Simulation summary

[SevenNet-l3i5 (machine-learned potential)] ordered PtSi0.25Ge0.75 in No. 25 (remark: doubtful: it relaxed to a cell whose proportions differ from the given one's by over 8%): mean atomic volume = 20.9 Å³ per atom
[r2SCAN] Ca2Cd3Se4Te in Cm, +2.25% uniaxial strain along [100]: mean atomic volume = 25.7 Å³ per atom
[r2SCAN+rVV10] Ga2O3 in No. 60, -1% uniaxial strain along [001]: mean atomic volume = 9.3 Å³ per atom; vs expt.: unstrained Ga2O3 (C2/m): volume 10.44 Å³/atom (273 K, diffraction)
[r2SCAN+SOC] MgYPt2 in No. 123: mean atomic volume = 18.5 Å³ per atom